Calculated properties

crystal & symmetry & system & theory & remark & result & observed \\
\hline
tungsten(VI) oxide & P-42_1m, no. 113 & +1.5% biaxial strain in the (110) plane, other dimensions held & r2SCAN meta-GGA & - & calculated minimum direct band gap 1.566 eV & unstrained WO3 (P21/c): smallest direct gap 3.5 eV (direct optical gap, photoelectrochemical) \\
Ag7 Ni2 & I4/mmm, no. 139 & - & EAM (force field) & - & frequency of the lowest Γ-point optical mode (negative values denote imaginary frequencies) 39.63 cm⁻¹ & - \\
PtPd & Pmmn & - & SevenNet-l3i5 (machine-learned potential) & - & ΔE_f -0.04 eV per atom & - \\
TaNbO4 & R3m & - & PBEsol+DMFT & - & maximum dynamically screened moment of a d shell in the paramagnetic state 0.210 Bohr magnetons; largest instantaneous d-shell magnetic moment 1.432 Bohr magnetons; QP mass enhancement 1.090 & - \\
Co1 Cu1 Nb1 W1 & Pmm2, no. 25 & - & DFT (PBEsol) & without LO-TO splitting & highest phonon wavenumber at q = 0 (without LO–TO splitting) 266 cm⁻¹ & - \\
B2 VRu & Pm-3m, no. 221 & - & HSE06 hybrid DFT & - & calculated E_gap 0.00 eV & band gap 0 eV (CsCl type, a metal, no gap) \\
Ba1 Cu1 Sc1 Se3 & Cmcm, no. 63 & -3% uniaxial strain along [100] & HSE06 hybrid DFT & - & calculated E_gap 1.31 eV & - \\
Nb1 S4 Se2 Sn2 & P3m1, no. 156 & - & vdW-DF2 & doubtful: it includes the strain energy of another functional's geometry & ΔE_f -0.27 eV per atom & - \\
Hg1 Pb1 Se2 & Amm2, no. 38 & - & r2SCAN+rVV10 & - & atomic volume 26.3 Å³ per atom & - \\
Li2 Nb2 O7 Pb1 & I4/mmm, no. 139 & - & WC & - & ΔE_f -2.45 eV per atom & - \\
lanthanum dialuminide & Fd-3m, no. 227 & on the lattice of GdAl2 & DFT (PBEsol) & - & calculated E_gap 0.00 eV & unstrained LaAl2 (Fd-3m): band gap 0 eV (a metal, no gap) \\
Fe8 Mn1 Ni1 Pd2 & Pmm2, no. 25 & - & HSE06 hybrid DFT & doubtful: the cell isn't fully relaxed & electronic DOS in a window of about ±0.4 eV centered on the Fermi energy 0.382 states/eV per atom; DOS spin polarization near E_F -54.62 %; highest spin moment of any atom 3.891 Bohr magnetons & - \\
Ca3 O1 Si1 & Imma, no. 74 & +2% uniaxial strain along [100], other dimensions held & evGW@r2SCAN & - & calculated minimum direct band gap 0.926 eV & unstrained Ca3 O1 Si1 (Imma): band gap 0.87 eV (powder, diffuse reflectance) \\
A-type yttria & - & - & DFT-LDA & - & calculated E_gap 4.07 eV & Y2O3 (cubic, Ia-3): band gap 5.6 eV \\
MgCd6Se5Te2 & R3m & - & WC & doubtful: the gap is so narrow that the bands may be crossed or inverted & calculated minimum direct band gap 0.086 eV & - \\
Mo1 Se4 Te2 W2 & P3m1, no. 156 & -0.75% biaxial strain in the (0001) plane & HSE06+D3 & - & effective mass of electrons 0.44 m0 & - \\